Computed values

rhombohedral Al3InMg2O8 (R-3m) by PBEsol (remark: without LO-TO splitting) → top zone-centre optical mode 688 cm^-1
tetragonal AgPtBa2N (P4/mmm) by SOGGA (remark: without LO-TO splitting) → top zone-centre optical mode 843 cm^-1
rhombohedral Mg7Se6Te (R3m) by r2SCAN (remark: without LO-TO splitting) → top zone-centre optical mode 336 cm^-1
AlTlSb2 (I-42d) by HSE06 (remark: without LO-TO splitting) → top zone-centre optical mode 311 cm^-1
rock-salt BP by PET-OMat-S (machine-learned potential) (remark: without LO-TO splitting) → top zone-centre optical mode 248 cm^-1; vs observed: BP (zinc blende, F-43m): highest zone-centre phonon 794 cm⁻¹ (300 K, Raman scattering)
beta-AuSe, +1.5% uniaxial strain along [001], other dimensions held by r²SCAN+D3(BJ) (remark: without LO-TO splitting) → top zone-centre optical mode 228 cm^-1
monoclinic GaAgZr (C2/m) by PBEsol (remark: without LO-TO splitting) → top zone-centre optical mode 261 cm^-1
rhombohedral TiCu2Br6 (R-3) by rVV10 (remark: without LO-TO splitting) → top zone-centre optical mode 236 cm^-1
monoclinic NbAsP (C2/m) by PBEsol (remark: without LO-TO splitting) → top zone-centre optical mode 375 cm^-1
tetragonal IrTiGeSi (P4mm) by HSE06 (remark: without LO-TO splitting) → top zone-centre optical mode 384 cm^-1
tetragonal BiLaO4 (I4_1/a) by r2SCAN (remark: without LO-TO splitting) → top zone-centre optical mode 629 cm^-1
orthorhombic MoB, +0.5% biaxial strain in the (010) plane by PBEsol (remark: without LO-TO splitting) → top zone-centre optical mode 686 cm^-1
trigonal In2Cu3Ni (P-3m1) by PBEsol (remark: without LO-TO splitting) → top zone-centre optical mode 201 cm^-1
In2AlSb3 (C2221) by r2SCAN (remark: without LO-TO splitting) → top zone-centre optical mode 306 cm^-1
monoclinic Ga4TeSeS2 (Cm), +1% biaxial strain in the (100) plane by r²SCAN+D3(BJ) (remark: without LO-TO splitting) → top zone-centre optical mode 337 cm^-1
tetragonal Au2NiMo (P4mm) by PET-OMat-S (machine-learned potential) (remark: without LO-TO splitting) → top zone-centre optical mode 237 cm^-1
trigonal Sn3Ge8Pb (P3m1), -2.25% biaxial strain in the (11-20) plane, other dimensions held by MACE-MPA-0 (machine-learned potential) (remark: without LO-TO splitting) → top zone-centre optical mode 249 cm^-1
rhombohedral Al2In3Sb3As2 (R3m) by PBEsol (remark: without LO-TO splitting) → top zone-centre optical mode 341 cm^-1
hexagonal ScTe (P6_3/mmc), +1.6% biaxial strain in the (0001) plane by r2SCAN (remark: without LO-TO splitting) → top zone-centre optical mode 213 cm^-1
monoclinic ZnCd3Se3Te (Pm) by r2SCAN (remark: without LO-TO splitting) → top zone-centre optical mode 207 cm^-1
Hg2STe (I-42d), on the lattice of Cd2STe by PET-OMAD-S (machine-learned potential) (remark: without LO-TO splitting) → top zone-centre optical mode 259 cm^-1
trigonal Ca2BaSb2 (P-3m1) by PBEsol (remark: without LO-TO splitting) → top zone-centre optical mode 184 cm^-1
orthorhombic AgCNS (Pnnm), -3% biaxial strain in the (001) plane by r2SCAN (remark: without LO-TO splitting) → top zone-centre optical mode 2178 cm^-1; vs observed: unstrained AgCNS (C2/c): highest zone-centre phonon 2150 cm⁻¹ (powder, Raman)
BaTiF6 (R-3m), +2.4% uniaxial strain along [11-20] by r2SCAN (remark: without LO-TO splitting) → top zone-centre optical mode 614 cm^-1
monoclinic HgCdZn2S3Se (Pm), +1.2% biaxial strain in the (001) plane by PBEsol (remark: without LO-TO splitting) → top zone-centre optical mode 307 cm^-1
cubic FeZrCa2O6 (Fm-3m) by PET-OMat-S (machine-learned potential) (remark: without LO-TO splitting) → top zone-centre optical mode 762 cm^-1
tetragonal RuNiLaSi2 (I-4m2), on the lattice of LaNiRuGe2 by MACE-MPA-0 (machine-learned potential) (remark: without LO-TO splitting) → top zone-centre optical mode 305 cm^-1
cubic SnCrO4 (P2_13) by CHGNet 0.3.0 (machine-learned potential) (remark: without LO-TO splitting) → top zone-centre optical mode 876 cm^-1
CdHgIn2F10 (P-1) by PBEsol (remark: without LO-TO splitting) → top zone-centre optical mode 538 cm^-1
rhombohedral In7P2As2Sb3 (R3m) by PET-OMat-S (machine-learned potential) (remark: without LO-TO splitting) → top zone-centre optical mode 285 cm^-1
hexagonal LiBC (P-6m2) by PET-OMat-S (machine-learned potential) (remark: without LO-TO splitting) → top zone-centre optical mode 1107 cm^-1; vs observed: LiBC (hexagonal, alternating B-C layers, P63/mmc): highest zone-centre phonon 1167 cm⁻¹ (single crystal, polarized Raman backscattering)
In6NP2As3 (P3m1), +2% biaxial strain in the (0001) plane by r2SCAN (remark: without LO-TO splitting) → top zone-centre optical mode 500 cm^-1